Computed values

compound; space group; case; method; calculated energy gap [eV]; expt.
Mg₃Sc₃Pd₂Au(101̄0) surface; #189; film 12.4 angstroms in thickness; HSE06; 0.00; -
SrLaAsS(112̄0) surface; #160; film 4.3 angstroms in thickness; N12-SX; 2.24; -
Zn₂InMg; #2; -; HSE06; 0.00; -
Hf₂Sb; #139; -; HSEsol; 0.00; -
tin monosulfide (SnS); #36; 2D sheet, N = 2 layers; HSE06; 1.97; SnS (orthorhombic monolayer, Pnma): optical gap 1.4 eV (monolayer, UV-visible absorption)
ZrRhZnIn; #216; -; r2SCAN+SOC; 0.00; -
WSTe; #186; 2D sheet, N = 4 layers; rev-vdW-DF2; 0.00; -
VTaCSe₂; #156; -; rVV10; 0.00; -